{"formula": "ReO3-type WO₃", "xc": "LDA", "energy difference ΔE with respect to the P6/mmm phase [meV/atom]": -4.69}
{"formula": "Ru₄LaGdSi₄", "sg": "No. 65", "xc": "MACE-MPA-0 (machine-learned potential)", "lowest zone-center optical phonon frequency (negative if imaginary) [cm-1]": 82.62}
{"formula": "BiSbSe₃", "sg": "No. 71", "xc": "r2SCAN", "DOS near EF (about ±0.2 eV) [states/eV per atom]": 0.421}
{"formula": "CaGe2O5", "sg": "P-1", "xc": "HSE06@PBE", "calculated band-gap energy [eV]": 4.13}
{"formula": "SnTiSr₂O₆", "sg": "No. 123", "xc": "vdW-DF-cx", "V/N [Å3/atom]": 12.8}
{"formula": "Mo₂W₂S₅Se₃", "case": "nanosheet", "xc": "HSE06@PBE", "calculated Eg^dir [eV]": 2.121}
{"formula": "BiSb₃Te₆", "sg": "No. 166", "xc": "HSE06", "remark": "doubtful: it includes the strain energy of another functional's geometry", "ΔE vs. Pm order [meV/atom]": 0.694}
{"formula": "Cd₂STe", "sg": "No. 160", "case": "under uniaxial strain of +2% in the [11̄00] direction", "xc": "Stillinger-Weber (force field)", "E(ε) − E(0) [meV/atom]": 2.351, "uniaxial stress σ (positive in tension) [GPa]": 1.316}
{"formula": "AlIn₃N₄", "sg": "No. 12", "xc": "HSE06@PBE", "calculated Eg^dir [eV]": 2.357}
{"formula": "Al₃Cu₃Ir₂", "sg": "No. 187", "xc": "PW91", "DOS near EF (about ±0.2 eV) [states/eV per atom]": 0.417}
{"formula": "InScO₃", "sg": "No. 161", "xc": "WC", "hole eff. mass (directional harmonic avg.) [m₀]": 1.745}
{"formula": "RuNiAl2", "sg": "P4/mmm", "case": "-3% biaxial strain in the (001) plane, other dimensions held", "xc": "PBE", "DOS near EF (about ±0.2 eV) [states/eV per atom]": 0.334, "mean Fermi speed [10⁵ m/s]": 5.555}
{"formula": "Rh", "sg": "Fm-3m", "xc": "GFN1-xTB (tight binding)", "G_VRH [GPa]": 83.96, "aggregate Young's modulus Y (VRH) [GPa]": 219.9, "C11 [GPa]": 296.6, "C12 [GPa]": 140.0, "C44 [GPa]": 87.93, "lab value": "shear modulus = 150 GPa (fcc, 293 K), Young's modulus = 380 GPa (fcc, sample of hardness 135 HB), C11 = 412.6 GPa (single crystal, 300 K), C12 = 194 GPa (single crystal), C44 = 184 GPa (single crystal)"}
{"formula": "TiZr2WSi4", "sg": "Pmm2", "xc": "MACE-MPA-0 (machine-learned potential)", "V/N [Å3/atom]": 16.5}
{"formula": "Nb₂NiPb₂O₈", "sg": "No. 11", "xc": "PBE+U", "V/N [Å3/atom]": 17.0}
{"formula": "CdS", "sg": "No. 186", "case": "+1% isotropic strain within the (101̄0) plane", "xc": "Stillinger-Weber (force field)", "E(ε) − E(0) [meV/atom]": 2.040, "half-trace of the in-plane stress tensor (compression negative) [GPa]": 1.285}
{"formula": "AgMo", "sg": "No. 65", "case": "uniaxial ε_[001] = +2%, ε⊥ = 0", "xc": "PBE", "lowest zone-center optical phonon frequency (negative if imaginary) [cm-1]": 59.95}
{"formula": "HfTaGe2", "sg": "P4/mmm", "xc": "TPSS", "calculated band-gap energy [eV]": 0.00}
{"formula": "cubic HfO2", "sg": "Fm-3m", "xc": "LDA", "remark": "doubtful: it includes the strain energy of another functional's geometry", "energy difference ΔE with respect to the P21/c phase [meV/atom]": 58.21}
{"formula": "CaSrF₄", "sg": "No. 166", "xc": "PBE", "V/N [Å3/atom]": 15.4}
{"formula": "MoSiC₂", "sg": "No. 156", "xc": "r2SCAN", "V/N [Å3/atom]": 11.5}
{"formula": "InScN₂", "sg": "No. 166", "xc": "r2SCAN", "E_form [eV per atom]": -1.03}
{"formula": "CdZn2SSe2", "sg": "Cm", "xc": "PBE", "calculated Eg^dir [eV]": 0.966}
{"formula": "CoLiOSe", "sg": "No. 160", "xc": "GW (G0W0@PBE)", "calculated band-gap energy [eV]": 1.03}